Simulation summary

Q: What does GGA-PBEsol give for SrPbTi2S6 (#123) (at 2 GPa)?
A: The V/N is 20.4 Å^3/atom.

Q: What does r2SCAN+rVV10 give for 1T-TiSe2 (P-3m1) (-0.8% biaxial strain in the (0001) plane) (remark: without LO-TO splitting)?
A: The highest phonon wavenumber at q = 0 (without LO–TO splitting) is 310 cm^-1.

Task: estimate the vdW-DF-cx result for GaAsP2S6 (#146).
Answer: calculated lowest direct bandgap 1.073 eV

Task: estimate the GGA-PBE result for In2GaAs3 (#44) (at the lattice parameters of In2GaP3).
Answer: calculated band gap 0.23 eV

Q: What does GGA-PBE give for cubic CaTiO3 (#221)?
A: The V/N is 11.8 Å^3/atom.
In experiments on CaTiO3 (Pnma), the volume is 11.18 Å³/atom (diffraction).

Task: estimate the revTPSS result for BaAl2HfO6 (P4/mmm) (at 2.5 GPa).
Answer: V/N 10.3 Å^3/atom

Task: estimate the GGA-PBE result for Sn2FeNbO6 (#123).
Answer: magnetic moment per atom 0.32 μB/atom

Task: estimate the rev-vdW-DF2 result for Ga3AlB2N6 (#38) (at 1 GPa) (remark: doubtful).
Answer: hole effective mass (harmonic mean over directions) 0.598 m0

Task: estimate the revPBE result for BaSnHf2O6 (#25).
Answer: calculated band gap 3.26 eV

Task: estimate the GGA-PBE result for CdPbSe2 (#115).
Answer: average electron effective mass 0.31 m0

Task: estimate the PBE+D3(BJ) result for AgPO2 (#99) (remark: doubtful).
Answer: formation enthalpy -0.53 eV atom⁻¹

Task: estimate the GGA-PBEsol result for InCl (Cmcm) (-2.4% uniaxial strain along [010]).
Answer: softest optical mode frequency at q = 0 (negative if unstable) 23.62 cm^-1

Task: estimate the LDA result for Mg8S7Se (#156).
Answer: formation enthalpy -1.48 eV atom⁻¹

Q: What does SevenNet-l3i5 (machine-learned potential) give for Ca2AlTaO6 (I4/m) (-3% uniaxial strain along [100])?
A: The E_strain is 7.261 meV atom⁻¹ and the uniaxial normal stress (compression negative) is -6.762 GPa.

Q: What does GGA-PBE give for In2AlN3 (#36) (+3% (001) biaxial strain)?
A: The unit-cell edge length a is 3.503 Å, the length of lattice vector b is 18.44 Å, the unit cell dimension c is 5.397 Å, the mass density is 5.688 g cm⁻³, the mean nearest-neighbour distance is 2.068 Å and the minimum distance from Al to its nearest neighbors is 1.919 Å.

Q: What does AM05 give for B2 HfRu (#221)?
A: The C44 is 87.51 GPa, the Poisson's ratio (Voigt–Reuss–Hill average) is 0.288, the longitudinal wave velocity of the polycrystalline aggregate is 5.040 km/s, the shear sound speed (polycrystalline) is 2.751 km/s and the Debye temperature (elastic) is 359.8 K.

Task: estimate the Stillinger-Weber (force field) result for 15R-ZnS.
Answer: V/N 19.7 Å^3/atom
As measured, it has a volume of 19.85 Å³/atom (15-layer polytype, diffraction).

Q: What does GFN1-xTB (tight binding) give for ZrSi4GeN8 (I-4) (-0.8% biaxial strain in the (001) plane)?
A: The calculated lowest direct bandgap is 2.086 eV.

Task: estimate the LDA result for hcp Y (P63/mmc) (at 8 GPa).
Answer: ρ0λ within the basal plane 10.46 10⁻¹⁶ Ω m² and c-axis resistivity scaling figure of merit (ρ0λ) 5.100 10⁻¹⁶ Ω m²

Q: What does GGA-PBE give for K2TaNbO6 (#225)?
A: The incompressibility is 181 GPa.

Task: estimate the GGA-PBE result for In2GaAlO6 (#187) (-0.75% (0001) biaxial strain).
Answer: unit-cell edge length a 3.304 Å, unit cell dimension c 12.20 Å, mass density 6.079 g cm⁻³, mean nearest-neighbour distance 1.983 Å, minimum distance from Ga to its nearest neighbors 1.907 Å and distance from gallium to the furthest atom in its first coordination sphere 2.009 Å

Task: estimate the GGA-PBE result for Sr2InSbN4 (#12) (-1.5% (001) biaxial strain).
Answer: unit-cell edge length a 11.61 Å, length of lattice vector b 3.406 Å, unit cell dimension c 6.024 Å, mass density 6.629 g cm⁻³, mean nearest-neighbour distance 2.338 Å and minimum distance from In to its nearest neighbors 2.361 Å

Q: What does GGA-PBEsol give for HfZr3Se8 (P-4m2) (remark: doubtful: it includes the strain energy of another functional's geometry)?
A: The formation enthalpy is -1.12 eV atom⁻¹.

Task: estimate the GGA-PBEsol result for PbSnO3 (#99) (at the lattice parameters of PbTiO3) (remark: doubtful).
Answer: static relative permittivity 111.7
When unstrained PbSnO3 (phase not stated) is measured, the static permittivity is 12 (ceramic, 293 K, at 1 MHz).